Zn, (10-10) film, about 12 Å thick, with Ag for the outermost Zn | LDA | density of states within about 0.2 eV of the Fermi energy 0.349 states/eV per atom
Sr3AsCl3 (Pm-3m), neutral H interstitial, 28-atom cell, from the pure elements | PBE+D3 (remark: doubtful: it includes the strain energy of another functional's geometry) | formation enthalpy 1.25 eV
ordered GaP0.5As0.5 (P2, no. 3), neutral As on the P site (site 2 of 2), 32-atom supercell | HSE06@PBE | calculated largest eigenvalue gap in the neighborhood of the Fermi level 1.944 eV | calculated gap between the highest occupied and lowest unoccupied levels 1.944 eV [experiment: undoped GaP0.5As0.5 (alloy, F-43m): band gap 2.0 eV (300 K)]
MnFeTe2 (P-3m1, no. 164), (11-20) slab, 6.2 Å thick layer | GGA-PBE | average distance from each atom to its closest neighbor 2.607 angstrom | distance between the top and bottom atomic planes of the slab 4.513 angstrom | smallest interatomic separation 2.531 angstrom
HfNbS4 (P-3m1, no. 164), substitutional Ta impurity at the Hf site, sublattice concentration 1/4 | r2SCAN+D3(BJ) (remark: doubtful) | density of states within about 0.4 eV of the Fermi energy 0.416 states/eV per atom
In3Ga2P3As2 (Imm2) | r²SCAN | direction-averaged hole mass m_h (harmonic mean) 0.163 m₀
SnO (Pmn21), sheet, 2 layers | r2SCAN+rVV10 | calculated E_g 2.41 eV [experiment: SnO (P4/nmm): optical gap 4.2 eV (nanostructure, 1 layer, electron energy-loss onset)]
TaNbB2 (Amm2) | GGA-PBEsol | volume 11.1 Å3/atom
BiSbSeTe2, neutral missing Te atom (next to 2 Bi and 1 Sb) in a sheet, 20-atom supercell | r²SCAN | calculated largest eigenvalue gap in the neighborhood of the Fermi level 0.575 eV | calculated gap between the highest occupied and lowest unoccupied levels 0.575 eV
AuAgIn (R3m, no. 160) | r²SCAN | density of states within about 0.2 eV of the Fermi energy 0.301 states/eV per atom | mean Fermi speed 10.39 10⁵ m/s
GeBi2SeTe3 (R3m, no. 160), nanosheet, 1 ML | HSE (remark: doubtful: the step to a band edge, which was taken from another method's bands, may not hold here) | calculated E_g 0.41 eV
Co3Ni2Si10 (C2/m, no. 12), (001) slab, 8.0 Å thick layer | r2SCAN+rVV10 | density of states within about 0.2 eV of the Fermi energy 0.472 states/eV per atom
ThRu3B2 (P6/mmm) | r2SCAN+D3(BJ)-ATM | density of states within about 0.4 eV of the Fermi energy 0.641 states/eV per atom
ordered Ta0.5Nb0.5Co2 (F-43m, no. 216), substitutional Hf impurity at the Ta site, sublattice concentration 1/4 | LDA (remark: doubtful: the run may have ended in a false, metastable or unconverged electronic or spin state) | net μ_spin per cell 1.012 Bohr magnetons | largest on-site spin moment 0.066 Bohr magnetons
Ga3AlAs2Sb2 (P3m1), (11-20) surface, 4.2 Å film | GGA-PBE | valence band maximum below the vacuum level 5.29 eV
PtCu5 (C2/m, no. 12), (100) slab, 10.5 Å thick layer | r²SCAN | γ_surf 1.74 J m-2
Nb3CN2 (Amm2, no. 38), (010) slab, 13.7 Å thick layer | PET-MAD-S 1.6 (machine-learned potential) | γ_surf 3.02 J m-2
SnGeO4 (I41/a), (001) surface, 8.2 Å film | PBEsol+D3 | valence band maximum below the vacuum level 7.72 eV
NbWMo2S8 (Pmm2), neutral S vacancy (site 1 of 4), 24-atom cell, from the pure elements | GGA-PBEsol (remark: doubtful: it includes the strain energy of another functional's geometry) | formation enthalpy 3.32 eV
LaCoSi, film, in (100) orientation,, approximately 8 Å thick, indexed in the unit cell of the ordered structure | LDA | density of states within about 0.2 eV of the Fermi energy 0.603 states/eV per atom
monoclinic ZrO2, (010) slab, 5.2 Å thick layer | GGA-PBE | valence band maximum below the vacuum level 3.77 eV
Ca2CuAl7 (P4mm, no. 99), neutral missing Ca atom (next to 12 Al and 4 Cu), 40-atom supercell, referenced to the pure elements | PBE+D4 (remark: doubtful: it includes the strain energy of another functional's geometry) | formation enthalpy 3.07 eV
WS2 (P63/mmc), Cl substituting for S, 1 in 16 | PBE+D3(BJ) | energy of substitution 1.65 eV
InSe (Pnnm, no. 58), (010) slab, 22.2 Å thick layer | LDA | electron work function 4.39 eV [experiment: InSe (R3m): work function 4.5 eV ((001) face, XPS secondary-electron cutoff)]
Nb (I4/mmm), under +1.5% of biaxial strain in the (001) plane | r2SCAN+SOC (remark: doubtful) | density of states within about 0.4 eV of the Fermi energy 1.299 states/eV per atom
CoFe (R-3m, no. 166), (10-10) slab, 5.0 Å thick layer | GGA-PBEsol (remark: doubtful) | magnetization M 2.18 μB per atom
MnFeP2S6 (C2, no. 5), nanosheet, 1 ML | rev-vdW-DF2 | ΔH_f -0.33 eV atom⁻¹
ZrTaNbN3 (Cm, no. 8) | MACE-MPA-0 (machine-learned potential) | θ_D^el 588.4 K
brannerite-type CdV2O6, (010) slab, 5.3 Å thick layer | GGA-PBEsol | electron affinity χ 4.88 eV
HfSe2, sheet | GGA-PBE | valence band maximum below the vacuum level 5.43 eV
KLiBi2O6 (R3, no. 146) | GGA-PBEsol | length of lattice vector a 5.735 angstrom | unit-cell edge length c 14.42 angstrom
Sr2FeH6 (Fm-3m), (111) surface, 8.6 Å film | GGA-PBE (remark: doubtful) | electron affinity χ 1.25 eV